First-principles data

r²SCAN+rVV10 predicts that SeO2(001) surface (space group P212121) (O-terminated, with Se beneath, from the bulk band edges) has an IP of 8.25 eV.
HSE06 predicts that the (001) surface of RuOF2 (space group Immm) (ending in F over RuO, from the bulk band edges) has an IP of 7.90 eV.
r2SCAN gives beta-CdP2(103) surface (space group P43212) (P-terminated, with Cd beneath, from the bulk band edges) an IP of 5.37 eV.
r²SCAN+rVV10 predicts that Ba2BiInSe5(010) surface (space group Cmc21) (Se-terminated, with Se beneath, from the bulk band edges) has an IP of 5.95 eV.
r2SCAN predicts that Ag2GeO3(010) surface (space group P212121) (O-terminated, with O and AgGe beneath, from the bulk band edges) has an IP of 5.67 eV.
HSE06 predicts that LiClO4·3H2O(11-20) surface (space group P63mc) (terminated by a half-occupied layer of H, with a half-occupied layer of H and O beneath, from the bulk band edges) has an IP of 8.49 eV.
r2SCAN gives CaYCuSe3(001) surface (space group Cmcm) (terminated by a half-occupied layer of CaCuSe, with Se beneath, from the bulk band edges) an IP of 5.19 eV.
HSE06 predicts that Ba2W3O10(100) surface (space group C2/m) (terminated by a half-occupied layer of O, with O beneath, from the bulk band edges) has an IP of 4.26 eV.
r2SCAN predicts that BiInO4(010) surface (space group P2/c) (terminated by 2 O, with In beneath, from the bulk band edges) has an IP of 7.71 eV.
r2SCAN predicts that the (100) surface of half-Heusler ScNiBi (space group F-43m) (ending in ScBi over Ni, from the bulk band edges) has an IP of 3.58 eV.
r2SCAN predicts that the (100) surface plane of Na2NbO2(AsO4) (space group C2/c) (terminated by a half-occupied layer of Na, with O beneath, from the bulk band edges) has an IP of 6.07 eV.
r²SCAN+rVV10 gives Ca6As3P(10-1) surface (space group P21/c) (terminated by 2 Ca, with Ca beneath, from the bulk band edges) an IP of 3.54 eV.
r2SCAN gives triclinic CaSi2O5(100) surface (O-terminated, with CaO beneath, from the bulk band edges) an IP of 6.55 eV.
HSE06 gives ThCr2Si2-type BaZn2P2(103) surface (Zn-terminated, with P beneath, from the bulk band edges) an IP of 3.98 eV. In experiments on BaZn2P2 (I4/mmm), the ionisation energy is 4.9 eV (powder, photoelectron yield spectroscopy).
r²SCAN+U gives Y2MgMnO6(111) surface (space group C2/m) (O-terminated, with O and O beneath, from the bulk band edges) an IP of 6.69 eV.
HSE06 predicts that fergusonite HoNbO4(110) surface (HoO-terminated, with O beneath, from the bulk band edges) (remark: 4f levels left out) has an IP of 6.43 eV.